Simulation summary

According to DFT (r2SCAN), C1 Os6 V2 (space group P$\bar{3}$m1, trigonal) has a bulk modulus B of 375 GPa.
At the DFT (r2SCAN) level, ordered Ga$_{0.25}$Al$_{0.75}$As (space group P$\bar{4}$3m, cubic) (temperature: 300) shows a κ$_L$ along c at 300 K (r2SCAN-BTE) of 48.58 W m⁻¹ K⁻¹.
According to r2SCAN's bands fitted to HSE06's (with spin-orbit coupling), ordered HgAs$_{0.75}$P$_{1.25}$ (space group P1, triclinic) has a SOC-included HSE06 gap of the input bands of 1.00 eV.
At the r2SCAN with independent particles and HSE06's gap, at long wavelengths level, Ca2Hf5O12 (space group P-1) shows a static birefringence Δn (IPA) of 0.051 and a static refractive index in the independent-particle approximation of 1.98.
At the derived from AMSET without the carriers' screening of phonons (r2SCAN's bands fitted to HSE06's, with spin-orbit coupling), and from the phonons' Boltzmann equation (r2SCAN+rVV10) level, Ag3CuSi2Te6 (space group P1) (temperature: 300, bands: hse06, carriers: holes, doping: 19) shows a ZT_max (p-type, T = 300 K, calculated κ$_{ph}$) of 0.39.
According to r2SCAN+rVV10, Bi1 Sb3 Te6 (space group R$\bar{3}$m, rhombohedral) has a bulk modulus B of 30 GPa. When Bi1 Sb3 Te6 (alloy, R-3m) is measured, the bulk modulus is 39 GPa (ultrasonic pulse-echo).
According to derived from AMSET without the carriers' screening of phonons (r2SCAN's bands fitted to HSE06's, with spin-orbit coupling), and from the phonons' Boltzmann equation (r2SCAN), Th3As4 (space group I-43d) (temperature: 300) has a peak p-type ZT at 600 K with the lattice thermal conductivity scaled from 300 K of 0.99.
At the phonons alone in r2SCAN, at 300 K level, CuNi5S4 (space group C2) (spin-orbit: if heavy) shows a r2SCAN electron-phonon resistivity at 300 K, SOC-corrected where applicable of 30.18 micro-ohm cm and a conduction-electron mean free path at 300 K calculated with r2SCAN plus any correction for spin-orbit interaction of 6.6 nm.
At the Boltzmann equation in PET-MAD, on a structure that the potential relaxed and DFT didn't level, Zr2Ni2InBi (space group I-42d) (temperature: 300) shows a coherence (tunnelling) conductivity normalised to total κ$_L$ at 300 K (BTE, MLIP force constants) of 3.00 %, a Γ$_{4ph}$/Γ$_{total}$ of heat-carrying modes (300 K, BTE, ML potential) of 5.0 %, a phonon mean free path at 50% cumulative lattice thermal conductivity at 300 K (BTE, machine-learning potential) of 33.1 nm, a MLIP lattice thermal conductivity in the a direction at 300 K from the phonon BTE of 8.67 W m⁻¹ K⁻¹, a κ$_{lat}$ along the b axis at 300 K from the phonon Boltzmann equation with a machine-learned potential of 8.67 W m⁻¹ K⁻¹ and a phonon thermal conductivity along the c axis at 300 K from the BTE with an ML potential of 6.85 W m⁻¹ K⁻¹.
At the DFT (r2SCAN) level, O7 V6 (space group R$\bar{3}$, rhombohedral) shows a maximum atomic magnetic moment μ$_{max}$ of 1.87 μB, a saturation magnetisation μ_0M_s of 0.00 T and a FM stabilisation energy against the most favourable competing order of -283 meV per magnetic atom.
According to DFT (r2SCAN), Ca2 Hg1 Sn1 (space group Fm$\bar{3}$m, cubic) has a formation energy of -0.73 eV per atom.
According to r2SCAN+rVV10, Sb1 Te3 Y2 (space group P$\bar{4}$m2, tetragonal) has a shear modulus G of 35 GPa and an E-modulus of 90 GPa.
According to hybrid DFT (HSE06), sphalerite zinc selenide has a computed min. direct gap of 2.33 eV, a ρ of 5.17 g/cm³ and a decomposition energy ΔE$_d$ (compound minus competing phases) of -540 meV per atom. Measurements on it find a band gap of 2.58 eV (sphalerite, at Γ) and a density of 5.26 g/cm³ (cubic).
At the r2SCAN's bands fitted to HSE06's (with spin-orbit coupling) level, Li2HgSiTe4 (space group I-42m) (temperature: 600, bands: hse06, carriers: electrons, doping: 19) shows a SOC-included HSE06 gap of the input bands of 1.46 eV.
At the DD-RSH-CAM with spin-orbit coupling level, GeSiO4 (space group Cmmm) shows a computed E$_g$^dir − E$_g$ (DD-RSH-CAM) of 0.00 eV.
According to DFT (r2SCAN), Ag1 Pd1 (space group P6$_3$/mmc, hexagonal) has a total magnetic moment per atom of 0.00 μB per atom.
At the a fit to the RPA's screening (on r2SCAN's bands) level, O3 Rh1 Sc1 (space group R3c, rhombohedral) shows a screening wavenumber of 1.45 Å⁻¹.
According to HSE06+D3, BONH2 (space group P-1) has a total magnetic moment per atom of 0.00 μB per atom.
At the r2SCAN+rVV10, with independent particles level, Al5 Mn4 Si3 (space group P4mm, tetragonal) shows an imaginary part of the film's refractive index at 365 nm of 2.64 and a real part of the film's complex refractive index at 365 nm of 4.08.
According to r2SCAN+U, a (100) slab of Fe2 Ir1 Li1 O8 Rh2 (space group P4$_3$2$_1$2, tetragonal) has an E$_{surf}$ of 1.49 J/m^2.
According to DFT (PBEsol), Be2 Ru1 Si1 (space group P4/mmm, tetragonal) has a total magnetic moment per atom of 0.00 μB per atom.
According to an optimally tuned hybrid with spin-orbit coupling, Al2 Ge1 N4 Zn1 (space group I$\bar{4}$2m, tetragonal) has a computed energy band gap of 4.71 eV.
At the r2SCAN+rVV10 level, C (space group Fd-3m) shows a total magnetic moment per atom of 0.00 μB per atom.
According to r2SCAN+U, with HSE06's ε∞, Ba1 La1 Nb1 Ni1 O6 (space group P2$_1$/m, monoclinic) has a static dielectric constant ε$_0$ of 47.3.